Simulation summary

Within HSE06, CeTeCl in Pnma is found to have a calculated smallest direct gap of 1.49 eV. Within r2SCAN, TaNi2Os in P4/mmm is found to have a formation energy from the elements of -0.3 eV per atom. Yb4Ir7As6 in Im-3m was studied in r2SCAN, where its G equals 70 GPa and its tensile modulus equals 183 GPa. Ta3Ir4Al2Sb3 (101) in P-42m was studied in r2SCAN+rVV10, where its surface energy σ equals 2.1 J/m2. Within r2SCAN, Ru2AlSi (110) in P4/mmm is found to have a WF of 4.8 eV. Experiment gives TbPO4 (I41/amd) a volume of 12.18 Å³/atom (diffraction). monazite TbPO4 was studied in r2SCAN+rVV10, where its cell volume per atom equals 11 Å^3/atom. Cs2PdTe2 in C2/m was studied in HSEsol, where its magnetic moment equals 0.0 Bohr magnetons per atom. Within r2SCAN, Li2WO4·H2O in Ama2 is found to have an EST (electron) of 1.20 eV, a self-trapped electron level depth of 2.58 eV and a W-centered electron polaron level depth of 2.58 eV. Within the study of a defect (r2SCAN, against HSE06's band edges), a H interstitial defect (H_i) in Mg3N2 in Ia-3 is found to have a ΔEf of the defect at midgap under optimal growth conditions for its formation of 0.40 eV. Within r2SCAN+D4, Ti2Nb4N3Cl4F2 in C2/m (remark: the magnetic order is undecided) is found to have a magnetic moment of 0.1 Bohr magnetons per atom. Within r2SCAN, a neutral vacant In site (Va_In) in MgRh5In4 in C2/m is found to have a change in total cell magnetization due to one vacancy of 0.00 μB. Within r2SCAN, the (011) surface of Pd2Cu in Immm is found to have a surface energy σ of 1.7 J/m2. Within r2SCAN+U, Fe2CrV3O12 in P-1 is found to have a highest magnetic moment on any atom of 3.95 μB, a saturation magnetisation μ_0M_s of 0.00 T and an energy of the lowest non-ferromagnetic order relative to the ferromagnetic state of -14 meV per magnetic atom. Within r2SCANh, LiZnAsS4 in I-4 is found to have a calculated energy band gap of 3.0 eV. Within HSE06, MgBeF4 in I4_1/a is found to have a formation energy from the elements of -3.4 eV per atom. Within r2SCAN, SrZnSi in P63/mmc is found to have a mean E_vac for a set of vacancies of 1.96 eV. The (0001) surface of Ba24Rh(BO3)8P7 in P-3m1 was studied in r2SCAN (remark: may be polar), where its surface energy σ equals 0.8 J/m2. Within HSE06, LaAlN2 in P3_121 is found to have a calculated smallest direct gap of 3.92 eV and a calculated band gap including spin-orbit coupling of 3.60 eV. Within r2SCAN, NaAg3Ti4O12 in Im-3 is found to have a mass per unit volume of 5.64 g cm⁻³, an energy relative to competing phases of 40 meV atom⁻¹, an atomisation energy per atom of 5.29 eV per atom and an electronic density of states at the Fermi level N(EF) of 0.36 per eV per atom. Within r2SCAN, Rb5Ba3WSb3O16 in P1 is found to have a formation energy from the elements of -2.2 eV per atom. Within r2SCAN, ZrSnTe (001) in P4/nmm (slab: large) is found to have a F adsorption energy (r2SCAN) of -1.14 eV. Ru2O5 in P4_2/mnm was studied in r2SCAN, where its highest magnetic moment on any atom equals 1.20 μB, its saturation magnetisation μ_0M_s equals 0.00 T and its energy of the lowest non-ferromagnetic order relative to the ferromagnetic state equals -82 meV per magnetic atom. Within r2SCAN+U, ZnFe2O4 in P2_1/m is found to have a magnetic moment of 0.0 Bohr magnetons per atom. Within HSE06, ZnRe2N4 in P63/mmc (carriers: electrons) is found to have a HSE06 conduction-band effective mass in the light-mass direction of 0.26 m0, an assured electron density-of-states effective mass (HSE06) of 1.73 m0, a HSE06 Fermi surface complexity factor for electrons of 9.2, an assured Fermi surface complexity factor for electrons from HSE06 of 9.2, a smallest HSE06 direct gap between the first and second conduction bands near the band edge of 0.02 eV and a HSE06 minimum same-k energy spacing from the lowest conduction band to the next near the conduction band minimum (up to 5 eV) of 0.02 eV. Within r2SCAN+rVV10, Mo3Ga3Si2As in C2 is found to have a cell volume per atom of 14 Å^3/atom. Within the study of a defect (r2SCAN, against HSE06's band edges), a H interstitial defect (H_i) in Ba3Sr9Bi4I6Br6 in P4/mmm is found to have a ΔEf of the defect at midgap under optimal growth conditions for its formation of 1.07 eV. Within r2SCAN, CsSc2Zr2N5 in P6_3/mmc is found to have a Wulff shape elongation of 1 and a Wulff area ratio A_{hkl}/A_total for the dominant form of 87 %. Within RPBE, KRh2As2 (001) in I4/mmm is found to have a ΔE_C (RPBE) of 5.20 eV, a DFT-RPBE CH3 adsorption energy of 1.68 eV and a relative adsorption energy Ead(C) − Ead(CH3) at the RPBE level of 3.52 eV. Zr5Sn3 in P63/mcm was studied in r2SCAN, where its mass per unit volume equals 7.40 g cm⁻³, its energy relative to competing phases equals -29 meV atom⁻¹, its atomisation energy per atom equals 5.41 eV per atom and its electronic density of states at the Fermi level N(EF) equals 0.49 per eV per atom. Within r2SCAN, AuCu3-type TmPt3 is found to have a B0 of 199 GPa. NaBa8Cu3(AsO4)7(SO4) in P1 was studied in r2SCAN+U, where its formation energy from the elements equals -2.2 eV per atom. HfGe2Se2 in P4/nmm was studied in r2SCAN+rVV10, where its formation energy from the elements equals -0.6 eV per atom.